Compound & Symmetry & System & Theory & Calculated widest DOS gap near the Fermi level E$_F$ [eV] & Calculated E$_{gap}$ (HOMO-LUMO) [eV] & measured \\
\hline
RbLuS$_2$ & R$\bar{3}$m & neutral Rb interstitial, 28-atom supercell & PBE & 2.397 & 0.000 & RbLuS2 (R-3m): band gap = 4.0 eV (doped, band edge in photoluminescence excitation) \\